Computed values

Within PBEsol+U, Hf on the In site in delafossite CuInO₂ (No. 166) (on 1 of 7 sublattice sites) is found to have a calculated maximum bandgap in the neighbourhood of the Fermi energy of 0.804 eV and a calculated HOMO-LUMO energy gap ΔE_HL of 0.000 eV.

rhombohedral BiFeO3 (R3c) was studied in WC, where its calculated maximum bandgap in the neighbourhood of the Fermi energy equals 0.840 eV and its calculated HOMO-LUMO energy gap ΔE_HL equals 0.840 eV.

orthorhombic CuSiO₃ (No. 51) was studied in hybrid DFT (HSE06) (remark: not the ground state; doubtful), where its calculated maximum bandgap in the neighbourhood of the Fermi energy equals 3.791 eV. In the lab, CuSiO3 (dehydrated dioptase, R-3) shows a band gap of 3.52 eV (powder, 300 K, UV-VIS reflectance).

triclinic Y₃MnAlPS₆ (No. 1) (well-separated dopants) was studied in DFT (r2SCAN) (remark: not the ground state), where its calculated maximum bandgap in the neighbourhood of the Fermi energy equals 0.362 eV and its calculated HOMO-LUMO energy gap ΔE_HL equals 0.362 eV.

Ba2SnTiO6 (Fm-3m) was studied in HSE03, where its calculated maximum bandgap in the neighbourhood of the Fermi energy equals 4.109 eV and its calculated HOMO-LUMO energy gap ΔE_HL equals 4.109 eV.

In substituting for Hf in HfV2O7 (Pa-3) (1 in 4) was studied in HISS, where its calculated maximum bandgap in the neighbourhood of the Fermi energy equals 4.752 eV, its calculated HOMO-LUMO energy gap ΔE_HL equals 0.000 eV, its net spin magnetic moment per cell equals 1 μB and its maximum local spin moment equals 0.082 μB.

tetragonal Ba₂UCuO₆ (No. 87) was studied in HSE12s, where its calculated maximum bandgap in the neighbourhood of the Fermi energy equals 3.637 eV, its calculated HOMO-LUMO energy gap ΔE_HL equals 3.637 eV and its maximum local spin moment equals 0.798 μB.

Within HISS+SOC, monoclinic Ag₂PbBr₄ (No. 12) is found to have a calculated maximum bandgap in the neighbourhood of the Fermi energy of 3.385 eV and a calculated HOMO-LUMO energy gap ΔE_HL of 3.385 eV.

PbCdSeTe (R3m) was studied in hybrid DFT (HSE06), where its calculated maximum bandgap in the neighbourhood of the Fermi energy equals 2.070 eV and its calculated HOMO-LUMO energy gap ΔE_HL equals 2.070 eV.

Within DD-r²SCANH, neutral S on the Mg site in tetragonal MgZn₂SSe₂ (No. 119) (54-atom supercell) is found to have a calculated maximum bandgap in the neighbourhood of the Fermi energy of 2.499 eV and a calculated HOMO-LUMO energy gap ΔE_HL of 2.499 eV.

Within r²SCAN+D3(BJ)-ATM, P on the Te site (next to 5 La and 1 Te) in monoclinic La₃NTe₃ (No. 12) (x_P = 16.7%) (remark: doubtful) is found to have a calculated maximum bandgap in the neighbourhood of the Fermi energy of 0.631 eV.

Within HSE06+D3(BJ), a neutral H interstitial defect in monoclinic In₈Te₂Se₃S₃ (No. 6) (32-atom supercell) is found to have a calculated maximum bandgap in the neighbourhood of the Fermi energy of 0.456 eV, a calculated HOMO-LUMO energy gap ΔE_HL of 0.231 eV, a net spin magnetic moment per cell of 1 μB and a maximum local spin moment of 0.153 μB.

Within hybrid DFT (HSE06), triclinic ZnGaAlSe₃Te (No. 1) is found to have a calculated maximum bandgap in the neighbourhood of the Fermi energy of 2.562 eV and a calculated HOMO-LUMO energy gap ΔE_HL of 2.562 eV.

Neutral Al on the Mg site in orthorhombic Mg₂Al₄Si₅O₁₈ (No. 66) (58-atom supercell) was studied in DFT (PBEsol), where its calculated maximum bandgap in the neighbourhood of the Fermi energy equals 4.704 eV and its calculated HOMO-LUMO energy gap ΔE_HL equals 0.000 eV.

A neutral O monovacancy (site 4 of 4) in orthorhombic Gd₃AlO₆ (No. 36) (40-atom supercell) was studied in hybrid DFT (HSE06), where its calculated maximum bandgap in the neighbourhood of the Fermi energy equals 3.787 eV, its calculated HOMO-LUMO energy gap ΔE_HL equals 1.411 eV, its net spin magnetic moment per cell equals 84 μB and its maximum local spin moment equals 6.933 μB.

Within HISS, Na substituting for Ag in Ag2HgGeSe2Te2 (C2) (1 in 8) is found to have a calculated maximum bandgap in the neighbourhood of the Fermi energy of 0.886 eV and a calculated HOMO-LUMO energy gap ΔE_HL of 0.886 eV.

CaV2O5 (Pmmn) was studied in hybrid DFT (HSE06) (remark: not the ground state), where its calculated maximum bandgap in the neighbourhood of the Fermi energy equals 3.122 eV, its calculated HOMO-LUMO energy gap ΔE_HL equals 3.122 eV and its maximum local spin moment equals 1.008 μB.

Within DFT (PBEsol), vanadium on the Ge site in hexagonal GeO₂ (on 1 of 9 sublattice sites) (remark: doubtful) is found to have a calculated maximum bandgap in the neighbourhood of the Fermi energy of 3.320 eV. Experimentally, undoped GeO2 (hexagonal, quartz type, P3121) has a band gap of 6.6 eV.

Within DSH, orthorhombic Na₅WNO₄ (No. 36) is found to have a calculated maximum bandgap in the neighbourhood of the Fermi energy of 6.404 eV and a calculated HOMO-LUMO energy gap ΔE_HL of 6.404 eV.

Within HSE06+D3(BJ), rhombohedral TiP₂S₆ (No. 146) is found to have a calculated maximum bandgap in the neighbourhood of the Fermi energy of 2.136 eV and a calculated HOMO-LUMO energy gap ΔE_HL of 2.136 eV.

Within HSE06+D3(BJ), orthorhombic ordered ZrI₀.₅Br₂.₅ (No. 38) is found to have a calculated maximum bandgap in the neighbourhood of the Fermi energy of 1.143 eV and a calculated HOMO-LUMO energy gap ΔE_HL of 0.840 eV.

Within hybrid DFT (HSE06), Al on the Ga site in tetragonal Ga₄SnSb₂Te (No. 121) (on 1 of 16 sublattice sites) is found to have a calculated maximum bandgap in the neighbourhood of the Fermi energy of 0.742 eV and a calculated HOMO-LUMO energy gap ΔE_HL of 0.742 eV.

Within DFT (PBEsol), a neutral Zn monovacancy (site 1 of 2) in trigonal MgCdZn₆O₈ (No. 156) (32-atom supercell) (remark: doubtful: the moment doesn't fit the electron count, so bands are partly filled on this k-mesh) is found to have a calculated maximum bandgap in the neighbourhood of the Fermi energy of 0.890 eV and a calculated HOMO-LUMO energy gap ΔE_HL of 0.000 eV.

Within evGW@r²SCAN, MgCdZnSe3 (Cm) is found to have a calculated maximum bandgap in the neighbourhood of the Fermi energy of 2.756 eV and a calculated HOMO-LUMO energy gap ΔE_HL of 2.756 eV.

Within hybrid DFT (HSE06), neutral N on the S site in monoclinic PbC₂N₂S₂ (No. 15) (28-atom supercell) is found to have a calculated maximum bandgap in the neighbourhood of the Fermi energy of 2.006 eV, a calculated HOMO-LUMO energy gap ΔE_HL of 1.562 eV, a net spin magnetic moment per cell of 1 μB and a maximum local spin moment of 0.279 μB.

Neutral In on the Y site (site 2 of 2) in orthorhombic Y₂Sc₄InN₇ (No. 44) (28-atom supercell) was studied in DFT (r2SCAN), where its calculated maximum bandgap in the neighbourhood of the Fermi energy equals 1.118 eV and its calculated HOMO-LUMO energy gap ΔE_HL equals 1.118 eV.

A neutral Ar interstitial defect in monoclinic ordered In₀.₅Al₀.₅Se (No. 9) (32-atom supercell) was studied in hybrid DFT (HSE06), where its calculated maximum bandgap in the neighbourhood of the Fermi energy equals 0.806 eV and its calculated HOMO-LUMO energy gap ΔE_HL equals 0.806 eV.

orthorhombic MgCuVO₄ (No. 63) was studied in hybrid DFT (HSE06), where its calculated maximum bandgap in the neighbourhood of the Fermi energy equals 2.809 eV and its calculated HOMO-LUMO energy gap ΔE_HL equals 2.809 eV.

Se on the S site in tetragonal Ba₂Ca₂SbBiS (No. 107) (on 1 of 5 sublattice sites) was studied in HISS, where its calculated maximum bandgap in the neighbourhood of the Fermi energy equals 1.226 eV and its calculated HOMO-LUMO energy gap ΔE_HL equals 1.226 eV.

Sb substituting for P (site 1 of 2) in MgP2 (P43212) (1 in 32) was studied in DD-r²SCANH, where its calculated maximum bandgap in the neighbourhood of the Fermi energy equals 2.177 eV and its calculated HOMO-LUMO energy gap ΔE_HL equals 2.177 eV.

Within DD-RSH-CAM, a neutral Mo self-interstitial in monoclinic Y₂SiMoO₈ (No. 5) (24-atom supercell) (remark: doubtful: the moment doesn't fit the electron count, so bands are partly filled on this k-mesh) is found to have a calculated maximum bandgap in the neighbourhood of the Fermi energy of 1.090 eV, a calculated HOMO-LUMO energy gap ΔE_HL of 0.000 eV, a net spin magnetic moment per cell of 1 μB and a maximum local spin moment of 1.539 μB.

Within hybrid DFT (HSE06), Zn on the Cu site in tetragonal CuAlSe₂ (No. 84) (on 1 of 8 sublattice sites) (remark: doubtful: the cell's symmetry or starting geometry may have kept it from a lower structure) is found to have a calculated maximum bandgap in the neighbourhood of the Fermi energy of 2.044 eV and a calculated HOMO-LUMO energy gap ΔE_HL of 0.945 eV. Experimentally, undoped CuAlSe2 (chalcopyrite, I-42d) has a band gap of 2.67 eV (298 K).